{"formula": "tetragonal NiAgCu₂", "sg": "I4/mmm", "xc": "LDA", "density of states within about 0.4 eV of the Fermi level [states/eV per atom]": 0.654}
{"formula": "ilmenite-type calcium stannate", "case": "magnesium substitutional on calcium, 1 out of 14", "xc": "HSE12", "computed widest gap near the Fermi level [eV]": 5.227, "computed gap between filled and empty levels [eV]": 5.227, "measured": "undoped CaSnO3 (R-3): band gap 4.4 eV (powder, optical absorption)"}
{"formula": "Sr2HfIrO6", "sg": "C2/m", "case": "neutral Sr interstitial, 30-atom cell, from the pure elements", "xc": "LDA", "remark": "doubtful: it includes the strain energy of another functional's geometry", "formation energy [eV]": 1.22}
{"formula": "orthorhombic Zn₇S₅Se₂", "sg": "Imm2", "case": "neutral missing sulfur atom (site 1 of 3), 28-atom simulation cell, with respect to the elemental phases", "xc": "r2SCAN+D3(BJ)-ATM", "formation energy [eV]": 4.17}
{"formula": "(110) tetragonal Zr₂Ni₂GeSb surface", "sg": "I4̄2d", "case": "4.2 Å thick layer", "xc": "PBEsol", "work function [eV]": 3.91}
{"formula": "zinc-blende magnesium selenide", "xc": "WC", "longitudinal speed of sound in a polycrystal [km/s]": 4.537, "transverse speed of sound in a polycrystal [km/s]": 2.119, "elastic Debye temperature [K]": 239.2}
{"formula": "(010) monoclinic AuSnSbTe₃ surface", "sg": "P2₁/m", "case": "4.3 Å thick layer", "xc": "r²SCAN", "remark": "doubtful: it includes the strain energy of another functional's geometry", "surface energy [J/m2]": 0.14}
{"formula": "tetragonal Pd₅CuSe₈", "sg": "I4̄m2", "case": "neutral missing selenium atom (next to 1 Cu and 3 Pd), supercell of 28 atoms", "xc": "r²SCAN", "density of states within about 0.4 eV of the Fermi level [states/eV per atom]": 0.474}
{"formula": "monoclinic RbBeCl₃", "sg": "C2/m", "case": "neutral chlorine self-interstitial, supercell of 30 atoms", "xc": "HSE06", "largest shift of a host atom [Å]": 2.503}
{"formula": "cubic Hf₄Co₇Ge₆", "sg": "Im3̄m", "xc": "HSE06", "density of states within about 0.4 eV of the Fermi level [states/eV per atom]": 0.418}
{"formula": "(001) orthorhombic Pd₂In surface", "sg": "Pnma", "case": "16.5 Å thick layer", "xc": "PET-OMAD-S (machine-learned potential)", "surface energy [J/m2]": 1.38}
{"formula": "CaMg2CdTe4", "sg": "I4/mmm", "xc": "HSE06", "mean electron effective mass [m_e]": 0.21}
{"formula": "trigonal Sn₅Ge₂Si₅", "sg": "P3m1", "case": "aluminum substitutional on silicon (site 5 of 5), 1 out of 15", "xc": "LDA", "density of states within about 0.4 eV of the Fermi level [states/eV per atom]": 0.091}
{"formula": "CdZn3Se2Te2", "sg": "Amm2", "xc": "HSE06", "computed widest gap near the Fermi level [eV]": 1.528, "computed gap between filled and empty levels [eV]": 1.528}
{"formula": "orthorhombic silica (SiO₂)", "sg": "P2₁2₁2₁", "case": "beryllium substitutional on silicon (site 2 of 2), 6.25% Be doping", "xc": "MVS", "net spin moment of the cell [μB]": 2.001, "largest spin moment on one atom [μB]": 0.390}
{"formula": "monoclinic Cs₄Au₂HCl", "sg": "P2/m", "xc": "HSE06", "computed widest gap near the Fermi level [eV]": 2.884, "computed gap between filled and empty levels [eV]": 2.884}
{"formula": "orthorhombic Cs₄Pb₂Cl₄I₃Br", "sg": "Amm2", "xc": "LAK", "mean electron effective mass [m_e]": 0.36}
{"formula": "Ge11Si", "sg": "R3", "case": "neutral Ge vacancy (site 4 of 7), 48-atom cell, Si-rich", "xc": "r2SCAN+SOC", "remark": "doubtful: it includes the strain energy of another functional's geometry", "formation energy [eV]": 2.84}
{"formula": "orthorhombic SnSi₇Ge₈", "sg": "Amm2", "case": "neutral antisite tin on the silicon sublattice (site 2 of 4), 32-atom simulation cell, with respect to the elemental phases", "xc": "HSE06", "remark": "doubtful: it includes the strain energy of another functional's geometry", "formation energy [eV]": 0.34}
{"formula": "(110) cubic V₃Ru surface", "sg": "Fm3̄m", "case": "4.2 Å thick layer", "xc": "PBEsol", "surface energy [J/m2]": 2.97}
{"formula": "(010) monoclinic Mg₂Nb₂O₇ surface", "sg": "C2/m", "case": "13.1 Å thick layer", "xc": "HSE06", "computed smallest direct gap [eV]": 5.253}
{"formula": "trigonal SrZn₂F₆", "sg": "P3̄1m", "case": "neutral missing zinc atom, 27-atom simulation cell, with respect to the elemental phases", "xc": "mBEEF", "remark": "doubtful: it includes the strain energy of another functional's geometry", "formation energy [eV]": 8.70}
{"formula": "rhombohedral Ca₄RhAg₃", "sg": "R3̄m", "xc": "OFR2", "density of states within about 0.4 eV of the Fermi level [states/eV per atom]": 0.494}
{"formula": "Ni3Ti-type TiPt₃", "xc": "HSE12", "density of states within about 0.4 eV of the Fermi level [states/eV per atom]": 0.177}